With r²SCAN, we obtain for Na4Se4Sn [P-42_1c, tetragonal] a high-frequency dielectric constant ε∞ of 4.45. Calculations on O4Sn2Ti [P4_2/mbc, tetragonal] (compare: mixture) with GGA-PBEsol yield a GGA-PBEsol bandgap Eg of 1.04 eV. Measurements on O4Sn2Ti (P42/mbc) find an optical gap of 1.5 eV (roughly, the onset of the photovoltage, at an unstated temperature, by surface photovoltage spectroscopy, on a powder). Calculations on Cs2GeSe3 [C2/m, monoclinic] with Boltzmann equation in r²SCAN+rVV10 yield a proportion of κ_lat due to interband phonon tunnelling at 300 K (r2SCAN with vdW interactions) of 24.33 %, a ratio of largest to smallest principal lattice thermal conductivity at 300 K from the phonon Boltzmann equation at the r²SCAN level of 2.29, a smallest principal value of the lattice thermal conductivity tensor at 300 K from the Boltzmann transport equation with r²SCAN of 0.28 W/(m·K), a mode-averaged phonon linewidth normalized by frequency at 300 K in r2SCAN with van der Waals corrections of 6.2 % and a Tr(κL)/3 at 300 K from DFT (r2SCAN) and the Boltzmann transport equation of 0.45 W/(m·K). Calculations on Lu2RuCu3Si4 [P-4m2] with r²SCAN, quasi-harmonic to first order yield a r²SCAN orientation-averaged coefficient of linear thermal expansion at 300 K of 10.8 ppm/°C, an average linear thermal expansion coefficient from 300 to 1000 K calculated with r2SCAN of 11.7 ppm/°C, a thermodynamic Gruneisen parameter γth at T = 300 K from the r2SCAN meta-GGA of 1.80 and a r2SCAN thermal pressure coefficient at 300 K of 4.42 MPa/K. Calculations on ordered Cd0.8Zn0.2Se [I-4, tetragonal] (temperature: 900, bands: hse06, carriers: electrons, doping: 19) with strained cells' levels (r²SCAN, without spin-orbit coupling) yield an electron deformation potential of 4.5 eV. With ensemble Monte Carlo (on r²SCAN's valleys corrected by HSE06), we obtain for Ga2P4Sr3 [C2/c, monoclinic] (bands: hse06, direction: slowest, kelvin: 600, field: 100, length: 50) (remark: with couplings borrowed from higher states, still rising where the simulation ends) a maximum drift velocity of electrons at 600 K, in the slowest direction of 0.228 10⁷ cm/s. Calculations on ordered Zr0.5Ti0.5Pt3 [P6_3/mmc, hexagonal] with r²SCAN yield a heat of formation of -1.00 eV per atom. Calculations on zinc diselenide [P-42_1m, tetragonal] with QSGW yield an Eg^dir (QSGW) of 3.24 eV.